DFT results

| Compound | Space group | Case | Functional | Remark | Calculated bandgap [eV] | lab value |
|---|---|---|---|---|---|---|
| wolframite-type GaTaO4 | P2/c | (010) surface, 11.2 Å film | HSE06 hybrid DFT | - | 4.88 | bulk GaTaO4 (P2/c): band gap 4.61 eV (powder, diffuse reflectance) |
| SnAu | Pm-3m | - | PBEsol+D3(BJ) | - | 0.00 | SnAu (B8_1, P63/mmc): band gap 0 eV (a metal, no gap) |
| TiRuRhIn | F-43m | - | DFT-LDA | - | 0.00 | - |
| magnesium sulfide | P4_2/mnm | - | DD-r2SCANH | - | 5.55 | - |
| Zr2TiN(11-20) slab | P6_3/mmc | 7.9-Å-thick slab | r2SCAN+D3(BJ)-ATM+SOC | - | 0.00 | - |
| Nb3TaC3 | Cmcm | - | HSE06 hybrid DFT | - | 0.00 | - |
| MgZn2F6(10-10) slab | P-31m | 17.7-Å-thick slab | HSEsol | - | 6.59 | - |
| CuIn2PSe2 | I-4m2 | (100) surface, 10.3 Å film | HSE06 hybrid DFT | doubtful | 0.55 | - |
| Pt2Ag | P-3m1 | (10-10) surface, 11.9 Å film | r2SCAN+SOC | - | 0.00 | - |
| InGa2Te4(1 0 1) slab | I-42m | 16.3-Å-thick slab | HSE06 hybrid DFT | - | 0.00 | - |
| scheelite-type ScVO4 | I41/a | - | HSE06 hybrid DFT | - | 4.11 | ScVO4 (I41/amd): optical gap 3.49 eV (77 K, lowest band of the luminescence excitation spectrum) |
| tellurium disulfide | C2 | nanosheet, layer count 2 | r2SCAN+D4 | - | 1.94 | - |
| zirconium monosulfide | - | film, in (100) orientation,, thickness ~9 Å, O replacing the outermost S atoms | HISS | - | 0.00 | - |
| YPt2Ga(10-10) slab | P6_3/mmc | 11.3-Å-thick slab | r2SCAN meta-GGA | - | 0.00 | - |
| La2Rh2Pd | P4/mbm | - | GGA-PBEsol | - | 0.00 | - |
| TiAg2Cu3Al4 | Cm | - | HSE06 hybrid DFT | - | 0.00 | - |
| YScCS | R3m | - | GGA-PBEsol | - | 0.00 | - |
| Bi2S2Se | Immm | (010) surface, 8.3 Å film | N12-SX | - | 1.36 | - |
| Pt2Ni(0 0 1) slab | I4/mmm | 5.5-Å-thick slab | HSE06 hybrid DFT | - | 0.00 | - |
| CsCdInP2 | C2/m | - | HSE06 hybrid DFT | - | 1.23 | - |
| ZnCd3O8 | R-3 | - | DD-r2SCANH | - | 4.28 | - |
| ordered Ba2.5Ca0.5Mg2 | P4/mmm | - | r2SCAN+SOC | - | 0.00 | - |
| ZrTaN3(1 0 0) slab | Pnma | 11.4-Å-thick slab | HISS+SOC | - | 1.53 | - |
| V4Mo(0001) slab | R-3m | 8.7-Å-thick slab | vdW-DF2 | - | 0.00 | - |